We ran SevenNet-l3i5+D3(BJ) (machine-learned potential) on a sheet of GaTe (+6% biaxial strain in its plane) (remark: without LO-TO splitting) and found that its top optical phonon is 244 cm⁻¹.
When InGaN2 (space group Pmn21) (+2% biaxial strain in the (001) plane) is calculated with GFN1-xTB (tight binding), the energy relative to the unstrained cell is 6.286 meV/atom and the mean in-plane stress, positive in tension is 3.272 GPa.
We ran PET-MAD-S 1.6 (machine-learned potential) on Sc4InN5 (space group R-3m) (+3% biaxial strain in the (0001) plane) and found that its volume is 12.1 Å³ per atom.
When ordered Ge0.5Sn0.5O (space group P4mm) (at 2 GPa) is calculated with PET-OMat-S+D3(BJ) (machine-learned potential) (remark: without LO-TO splitting), the top optical phonon is 493 cm⁻¹.
We ran WC on LiCl (space group P6_3mc) (remark: doubtful: it includes the strain energy of another functional's geometry) and found that its energy relative to the rocksalt structure is 17.94 meV/atom.
We ran CHGNet 0.3.0 (machine-learned potential) on a sheet of InS (+1% biaxial strain in its plane) and found that its energy relative to the unstrained cell is 0.503 meV/atom and its mean in-plane stress, positive in tension is 0.144 N/m.
When unstrained MoP (P-6m2) is measured, the band gap is 0 eV (a metal, no gap). When MoP (space group P-6m2) (+2% biaxial strain in the (10-10) plane, other dimensions held) is calculated with r2SCAN meta-GGA, the calculated band gap is 0.00 eV.
When Ti3Co3Ge2Si (space group P-62m) (-3% biaxial strain in the (0001) plane) is calculated with DFT (PBEsol), the volume is 12.6 Å³ per atom.
We ran DFT (PBE) on Ti2TaMoSi4 (space group Pmm2) and found that its density is 6.648 g/cm³, its mean distance to the nearest neighbour is 2.622 Å and its mean distance from the Ta site to its 10 nearest neighbours is 2.772 Å.
We ran SevenNet-0 (machine-learned potential) on LaYGa2O6 (space group P4/mmm) (on the lattice of LaYAl2O6) and found that its bulk modulus is 266 GPa.
We ran rev-vdW-DF2 on 2H-MoTe2 (+2% biaxial strain in the (0001) plane, other dimensions held) and found that its mean distance to the nearest neighbour is 2.746 Å, its shortest distance from Mo to its first shell of neighbours is 2.746 Å and its longest distance from Mo to its first shell of neighbours is 2.746 Å.
When Pb3GeSn2 (space group P3m1) (at 2 GPa) is calculated with r2SCAN meta-GGA, the change in volume is -4.679 %.
We ran MACE-MPA-0 (machine-learned potential) on K2MgSnO4 (space group F-43m) and found that its volume is 22.3 Å³ per atom.
We ran DFT (PBEsol) on Nb2VN3 (space group Immm) (at 4.5 GPa) and found that its longest distance from V to its first shell of neighbours is 2.145 Å and its change in volume is -1.361 %.
When InLiS (space group C2/m) is calculated with DFT (PBEsol), the energy of formation is -0.55 eV per atom.
When WMo2S4Se2 (space group Cm) is calculated with GFN1-xTB (tight binding) (remark: doubtful), the mean electron mass is 1.04 electron masses.